Calculated properties

Formula	Space group	System	Theory	Result	measured
Ti3O	#149	-1% equibiaxial strain in (0001)	DFT-PBEsol	unit-cell parameter a 5.046 Å; cell length c 14.18 Å; crystallographic density D_x 5.086 g/cm^3; mean nearest-neighbor separation 2.085 Å; d_min(Ti–first shell) 2.083 Å; maximum first-shell bond length around titanium 2.089 Å	unstrained Ti3O (P312): a = 5.142, c = 14.308 Å (cell quoted from ICSD entry 36055)
K2NaAsCl6	#225	-	DFT-r2SCAN	unit-cell parameter a 10.29 Å; crystallographic density D_x 2.368 g/cm^3; mean nearest-neighbor separation 2.730 Å; d_min(As–first shell) 2.479 Å; maximum first-shell bond length around arsenic 2.479 Å	-
Co4FePt3	#139	+2% equibiaxial strain in (001)	DFT-PBEsol	unit-cell parameter a 5.354 Å; cell length c 7.064 Å; crystallographic density D_x 14.38 g/cm^3; mean nearest-neighbor separation 2.589 Å; d_min(Fe–first shell) 2.589 Å; maximum first-shell bond length around iron 2.677 Å	-
IrCo2NiSi8	#123	at 4 gigapascals	DFT-PBEsol	unit-cell parameter a 5.348 Å; cell length c 5.456 Å; crystallographic density D_x 6.314 g/cm^3; mean nearest-neighbor separation 2.307 Å; mean distance between the iridium site and the 8 closest atoms 2.412 Å	-
La2YTaO7	#65	-	DFT-PBEsol	unit-cell parameter a 7.440 Å; b-axis lattice constant 10.93 Å; cell length c 3.905 Å; crystallographic density D_x 6.900 g/cm^3; mean nearest-neighbor separation 2.142 Å; d_min(Y–first shell) 2.368 Å	-
BaHgF4	R-3m	at 4 GPa	DFT-PBEsol	unit-cell parameter a 4.117 Å; cell length c 19.75 Å; crystallographic density D_x 7.113 g/cm^3; mean nearest-neighbor separation 2.411 Å; d_min(Hg–first shell) 2.321 Å; maximum first-shell bond length around mercury 2.467 Å	-
MnPd2	#62	-2% equibiaxial strain in (001)	DFT-PBEsol	unit-cell parameter a 5.290 Å; b-axis lattice constant 3.851 Å; cell length c 8.179 Å; crystallographic density D_x 10.67 g/cm^3; mean nearest-neighbor separation 2.631 Å; d_min(Mn–first shell) 2.627 Å	-
LiZnC12	#191	+1.6% equibiaxial strain in (11-20)	DFT-PBE	unit-cell parameter a 4.345 Å; cell length c 11.98 Å; crystallographic density D_x 1.852 g/cm^3; mean nearest-neighbor separation 1.705 Å; d_min(C–first shell) 1.433 Å; maximum first-shell bond length around carbon 1.447 Å	-
Sr3IrCr2O9	#15	-	PBE+U	unit-cell parameter a 5.617 Å; b-axis lattice constant 9.736 Å; cell length c 13.90 Å; conventional unit-cell parameter β 92.20 °	-
monoclinic HfO2	-	-3% equibiaxial strain in (001)	DFT-PBEsol	unit-cell parameter a 4.946 Å; b-axis lattice constant 5.019 Å; cell length c 5.418 Å; crystallographic density D_x 10.52 g/cm^3; mean nearest-neighbor separation 2.031 Å; d_min(Hf–first shell) 1.994 Å	HfO2 (P21/c): a = 5.117, b = 5.175, c = 5.291 Å (on the paper's own axes); unstrained HfO2 (monoclinic, baddeleyite type, P21/c): density 10.108 g/cm³ (298 K, X-ray density)
SnMgO2	-	sheet	DFT-PBE	unit-cell parameter a 4.504 Å; b-axis lattice constant 5.041 Å; mean nearest-neighbor separation 2.024 Å; z_max − z_min of the atomic positions 6.761 Å	-
Co2PtNi	Cmmm	-1.5% uniaxial strain along [001]	DFT-PBEsol	unit-cell parameter a 5.050 Å; b-axis lattice constant 7.281 Å; cell length c 2.542 Å; crystallographic density D_x 13.21 g/cm^3; mean nearest-neighbor separation 2.525 Å; d_min(Ni–first shell) 2.525 Å	-
TiVGe2Si2	#22	uniaxially strained by +0.8% along [100]	DFT-PBE	unit-cell parameter a 4.866 Å; b-axis lattice constant 8.339 Å; cell length c 8.584 Å; crystallographic density D_x 5.725 g/cm^3; mean nearest-neighbor separation 2.558 Å; d_min(Si–first shell) 2.552 Å	-
LaAlMnO5	P31	-	PBE+U	unit-cell parameter a 7.266 Å; cell length c 7.325 Å	-
Hf2ZrTiO8	#115	-	DFT-PBEsol	unit-cell parameter a 3.520 Å; cell length c 10.27 Å; crystallographic density D_x 8.146 g/cm^3; mean nearest-neighbor separation 2.022 Å	-
Ti	Fm-3m	-	DFT-PBE	unit-cell parameter a 4.105 Å; crystallographic density D_x 4.595 g/cm^3; mean nearest-neighbor separation 2.903 Å	Ti (fcc, Fm-3m): a = 4.02 Å (film, nanostructure, nanocrystalline, initial growth stage, ion-beam sputtered); Ti (hexagonal, P63/mmc): density 4.54 g/cm³
Co15Al4	#123	-	DFT-PBEsol	unit-cell parameter a 3.546 Å; cell length c 16.95 Å; crystallographic density D_x 7.731 g/cm^3; mean nearest-neighbor separation 2.434 Å	-
BaSrO20	P422	+1% uniaxial strain along [110]	PBE+D3(BJ)	unit-cell parameter a 5.746 Å; cell length c 9.077 Å; crystallographic density D_x 3.020 g/cm^3; mean nearest-neighbor separation 1.400 Å; d_min(O–first shell) 1.231 Å; maximum first-shell bond length around oxygen 1.277 Å	-
Cu2InScO4	#162	uniaxially strained by -1.5% along [0001]	DFT-PBE	unit-cell parameter a 5.766 Å; cell length c 11.41 Å; crystallographic density D_x 5.321 g/cm^3; mean nearest-neighbor separation 1.917 Å; d_min(O–first shell) 1.829 Å; maximum first-shell bond length around oxygen 1.835 Å	-
SiGe7	#215	-	DFT-PBE	unit-cell parameter a 5.726 Å; crystallographic density D_x 4.745 g/cm^3; mean nearest-neighbor separation 2.464 Å	-
FeAg	#166	-	DFT-PBE	unit-cell parameter a 2.748 Å; cell length c 13.88 Å; crystallographic density D_x 8.984 g/cm^3; mean nearest-neighbor separation 2.748 Å; d_min(Fe–first shell) 2.748 Å; maximum first-shell bond length around iron 2.805 Å	-
Gd2Zn2P3	#12	-	PBE+U	unit-cell parameter a 14.58 Å; b-axis lattice constant 3.931 Å; cell length c 11.66 Å; conventional unit-cell parameter β 123.5 °	-
Bi2FeAlO6	R-3	+1% biaxial strain in the (0001) plane	DFT-PBE	unit-cell parameter a 5.637 Å; cell length c 13.25 Å; crystallographic density D_x 8.157 g/cm^3; mean nearest-neighbor separation 2.053 Å; d_min(O–first shell) 1.944 Å; maximum first-shell bond length around oxygen 2.082 Å	-
YScO3	P3m1	-	DFT-PBE	unit-cell parameter a 3.543 Å; cell length c 5.795 Å; crystallographic density D_x 4.794 g/cm^3; mean nearest-neighbor separation 2.172 Å; shortest distance between scandium and a neighbouring atom 2.075 Å	YScO3 (perovskite, Pnma): density 4.931 g/cm³ (from unit-cell volume)
Mg4PbSiO8	#216	+2% equibiaxial strain in (111)	DFT-PBEsol	unit-cell parameter a 8.519 Å; crystallographic density D_x 4.950 g/cm^3; mean nearest-neighbor separation 1.905 Å; d_min(Mg–first shell) 2.003 Å; maximum first-shell bond length around magnesium 2.236 Å; strain along the (111) plane normal -1.464 %	-
TaVF	#8	+3% equibiaxial strain in (001)	DFT (LDA)	unit-cell parameter a 4.505 Å; b-axis lattice constant 3.150 Å; cell length c 5.708 Å; crystallographic density D_x 10.36 g/cm^3; mean nearest-neighbor separation 2.107 Å; d_min(V–first shell) 2.026 Å	-
Ga3AsSb2	#44	-	DFT-PBE	unit-cell parameter a 4.293 Å; b-axis lattice constant 12.86 Å; cell length c 6.049 Å; crystallographic density D_x 5.248 g/cm^3; mean nearest-neighbor separation 2.563 Å	-
TaSnSe4	-	sheet, +1.5% uniaxial strain along the shortest lattice vector	DFT-PBEsol	unit-cell parameter a 3.668 Å; b-axis lattice constant 6.696 Å; mean nearest-neighbor separation 2.608 Å; z_max − z_min of the atomic positions 3.109 Å; d_min(Ta–first shell) 2.567 Å; maximum first-shell bond length around tantalum 2.606 Å	-
MoRe6Co	#187	+2% equibiaxial strain in (11-20)	DFT-PBEsol	unit-cell parameter a 5.508 Å; cell length c 4.489 Å; crystallographic density D_x 18.25 g/cm^3; mean nearest-neighbor separation 2.654 Å; d_min(Mo–first shell) 2.679 Å; maximum first-shell bond length around molybdenum 2.763 Å	-
Mo2SeTe3	P3m1	+1.5% biaxial strain in the (0001) plane	PBE+D3(BJ)	unit-cell parameter a 3.492 Å; cell length c 13.35 Å; crystallographic density D_x 7.701 g/cm^3; mean nearest-neighbor separation 2.667 Å; d_min(Se–first shell) 2.565 Å; maximum first-shell bond length around selenium 2.565 Å	-
TaSbO5	#107	at 7.5 gigapascals	DFT-PBE	unit-cell parameter a 5.304 Å; cell length c 8.864 Å; crystallographic density D_x 5.098 g/cm^3; mean nearest-neighbor separation 1.882 Å; d_min(Ta–first shell) 1.827 Å; maximum first-shell bond length around tantalum 1.912 Å	-
Ti2AlN4	#227	at 9 gigapascals	DFT-PBEsol	unit-cell parameter a 8.258 Å; crystallographic density D_x 4.216 g/cm^3; mean nearest-neighbor separation 1.913 Å; average distance from the N site to its first coordination shell 1.871 Å	-